First-principles data

Task: estimate the HSE06 result for S substituting for I (site 1 of 2) in 4H-CdI2 [P63mc] (1 in 16) (remark: doubtful).
Answer: total magnetization of the cell 1 μB

Q: What does LDA give for the orthorhombic CoNiSi$_{2}$ (110) surface [Pmm2] (6.6 Å thick)?
A: The total magnetic moment per atom is 0.0 μ_B/atom.

Task: estimate the PBE result for cubic VCoSi [F-43m] (remark: without LO-TO splitting).
Answer: maximum zone-center phonon frequency (no LO-TO splitting) 358 cm^-1

Q: What does PBEsol give for a tellurium dopant on an iodine site (next to 3 Ni) in a sheet of FeNiI$_{4}$ (6.25% Te-doped)?
A: The calculated HOMO-LUMO energy gap ΔE$_{HL}$ is 0.000 eV.

Task: estimate the PBE result for a neutral O vacancy in cubic CaTiO3 [Pm-3m] (40-atom cell, from the pure elements) (remark: doubtful: it includes the strain energy of another functional's geometry).
Answer: defect formation energy 5.2 eV

Q: What does PBEsol give for the cuprite Cu$_{2}$O (111) surface (7.3 Å thick)?
A: The surface formation energy is 0.9 J/m2.

Q: What does PBEsol give for the neutral niobium vacancy in tetragonal NbP [I4$_{1}$md] (36-atom supercell, P-rich conditions)?
A: The defect formation energy is 2.6 eV.

Q: What does PBE give for the tetragonal Sr$_{2}$Cu$_{6}$P$_{5}$ (101) surface [I4/mmm] (12.2 Å thick)?
A: The surface formation energy is 0.8 J/m2.

Q: What does PET-OMat-S (machine-learned potential) give for the neutral nitrogen vacancy (next to 6 Sc) in rhombohedral Sc$_{3}$In$_{2}$N$_{5}$ [R-3m] (pure-element reservoirs, 30-atom supercell)?
A: The defect formation energy is 3.7 eV.

Q: What does PET-OMat-S (machine-learned potential) give for tetragonal ZrCd$_{2}$ [I4/mmm]?
A: The enthalpy of formation is -0.1 eV per atom.

Q: What does r²SCAN+rVV10 give for an indium dopant on a tin site in a sheet of SnSb$_{2}$Te$_{4}$ (1 out of 4) (remark: doubtful)?
A: The total magnetization of the cell is 0.967 μB.

Q: What does HSE06@PBE give for the tetragonal TeO$_{2}$ (001) surface [P4$_{3}$2$_{1}$2] (5.6 Å thick)?
A: The calculated electronic band gap is 2.1 eV.
In the lab, bulk TeO2 (P41212) shows a band gap of 3.58 eV (powder, 295 K, diffuse reflectance).

Q: What does PBEsol give for orthorhombic In$_{3}$PAsSb [Imm2]?
A: The volume is 29 A^3/atom.

Task: estimate the PBEsol result for monoclinic TaSnS$_{2}$Se$_{2}$ [Pm].
Answer: mean density of states in a window of roughly ±0.2 eV centred on E$_{F}$ 0.409 states/eV per atom

Q: What does r²SCAN+SOC give for tetragonal HfTa$_{2}$C$_{3}$ [I4/mmm]?
A: The mean density of states in a window of roughly ±0.2 eV centred on E$_{F}$ is 0.273 states/eV per atom.

Q: What does LDA give for tetragonal MgCdGe$_{2}$As$_{4}$ [I-4]?
A: The volume is 25 A^3/atom.